{"formula": "MnC4N6", "sg": "P42/mnm", "xc": "GGA-PBEsol", "remark": "not the ground state", "elastic constant C13 [GPa]": 36.82, "elastic constant C33 [GPa]": 156.4, "elastic constant C44 [GPa]": 6.44, "largest on-site spin moment [Bohr magnetons]": 4.190, "Poisson's ratio νH in the Hill approximation": 0.377, "measured": "MnC4N6 (Pnnm): ordered moment = 4.61 μB (for Mn, neutron powder diffraction)"}
{"formula": "TiPdNiAu", "sg": "I-4m2", "xc": "GGA-PBEsol", "elastic constant C13 [GPa]": 157.5, "elastic constant C33 [GPa]": 293.6, "elastic constant C44 [GPa]": 102.5, "Poisson's ratio νH in the Hill approximation": 0.331, "polycrystalline P-wave velocity [km s⁻¹]": 5.002, "polycrystalline transverse sound velocity [km s⁻¹]": 2.515}
{"formula": "ordered MgSe0.5Te0.5", "sg": "R-3m", "xc": "PBEsol+D4", "elastic constant C13 [GPa]": 34.66, "elastic constant C33 [GPa]": 107.6, "elastic constant C44 [GPa]": 41.90, "Poisson's ratio νH in the Hill approximation": 0.226, "polycrystalline P-wave velocity [km s⁻¹]": 4.869, "polycrystalline transverse sound velocity [km s⁻¹]": 2.898}
{"formula": "InGa3Al2N6", "sg": "P31m", "xc": "GGA-PBEsol", "elastic constant C13 [GPa]": 97.30, "elastic constant C33 [GPa]": 347.9, "elastic constant C44 [GPa]": 86.73, "Poisson's ratio νH in the Hill approximation": 0.269, "Vickers hardness predicted by an empirical model [GPa]": 15.05, "polycrystalline P-wave velocity [km s⁻¹]": 7.580}